First-principles data

r2SCAN gives Ru4WGdSi3 (P4/nmm, tetragonal) a site magnetic moment (max.) of 7.06 μB, a magnetization of 0.00 T, an abs((N_↑ − N_↓)/(N_↑ + N_↓)) at EF of 0.0 % and an energy by which FM order is favored over the best competing order of -1 meV per magnetic atom.

r2SCAN gives MnScP (P4/nmm, tetragonal) a ρ_calc of 4.70 g/cm^3, a formation energy ΔEcp relative to the most competing phases of 54 meV/atom, a crystal binding energy relative to isolated atoms of 4.62 eV per atom and a total density of states (TDOS) at EF of 0.33 per eV per atom.

HSE06 predicts that PdMgBiRbO6 (P312, trigonal) has a calculated direct gap Eg^dir of 3.85 eV.

HSE06 gives Eu2Rb2OTe2 (I4/mmm, tetragonal) an E_form of -1.8 eV per atom.

r2SCAN predicts that Ag5As2O8 (P-4, tetragonal) has a net magnetic moment μ of 0.1 μB/atom.

r2SCAN predicts that Ta2SrK2O7 (I4/mmm, tetragonal) has a ρ_calc of 6.16 g/cm^3, a formation energy ΔEcp relative to the most competing phases of -63 meV/atom and a crystal binding energy relative to isolated atoms of 6.28 eV per atom.

HSE06 gives Na2YCuSe3 (P63/mmc) a net magnetic moment μ of 0.0 μB/atom.

HSE06 predicts that lithium calcium germanate (I-42m, tetragonal) has an average volume per atom of 11 Å³ per atom. When it is measured, the volume is 10.89 Å³/atom (diffraction).

r2SCAN gives rhodium orthovanadate (Cmm2, orthorhombic) a ρ_calc of 5.99 g/cm^3 and a crystal binding energy relative to isolated atoms of 5.40 eV per atom.

r2SCAN predicts that Pd11Hf8 (C2/m, monoclinic) has an average volume per atom of 18 Å³ per atom.

r2SCAN+rVV10 gives ThBiEuO5 (P4/nmm, tetragonal) an E_form of -3.0 eV per atom.

r2SCAN+rVV10 gives Ni2BaSb2 (I4/mmm, tetragonal) an E_form of -0.6 eV per atom.

r2SCAN+rVV10 gives PtTl2I6 (P4/mnc, tetragonal) an E_form of -0.5 eV per atom.

r2SCAN gives ordered CsGe0.25Si0.75 (Cc, monoclinic) a ρ_calc of 3.57 g/cm^3, a formation energy ΔEcp relative to the most competing phases of 14 meV/atom and a crystal binding energy relative to isolated atoms of 2.77 eV per atom.

PBE gives BaAl2S4 (I-4) a calculated direct gap Eg^dir of 3.87 eV. In the lab, BaAl2S4 (cubic, Pa-3) shows a band gap of 4.1 eV.

r2SCAN gives Na3As-type trisodium antimonide an average volume per atom of 29 Å³ per atom. Measurements on it find a volume of 29.48 Å³/atom (diffraction).

r2SCAN predicts that Os2Sr3O9 (R-3m, rhombohedral) has a ρ_calc of 7.43 g/cm^3, a formation energy ΔEcp relative to the most competing phases of -3 meV/atom, a crystal binding energy relative to isolated atoms of 5.50 eV per atom and a total density of states (TDOS) at EF of 0.42 per eV per atom.

r2SCAN gives shortite Na2Ca2C3O9 an E_form of -2.2 eV per atom.

PBE gives trigonal potassium hexahydridosilicate a calculated direct gap Eg^dir of 1.96 eV.

r2SCAN gives IrAsS (Pca2_1, orthorhombic) an average volume per atom of 16 Å³ per atom.

r2SCAN gives Zr2YLa2Si4 (P2_1/c, monoclinic) a shear modulus G of 57 GPa and an elastic modulus of 142 GPa.

r2SCAN linear response, Monte Carlo gives infinite-layer NiNdO2 a linear-response Néel temperature TN of 312 K.

DD-RSH-CAM with spin-orbit coupling predicts that Li2SnSe3 (Imm2) has a calculated energy band gap of 2.5 eV.

HSE06 gives aurous iodide (P4_2/ncm, tetragonal) a calculated direct gap Eg^dir of 3.49 eV, a ρ_calc of 6.65 g/cm^3 and a formation energy ΔEcp relative to the most competing phases of -89 meV/atom. Measurements on AuI (P42/n) find a density of 8.25 g/cm³.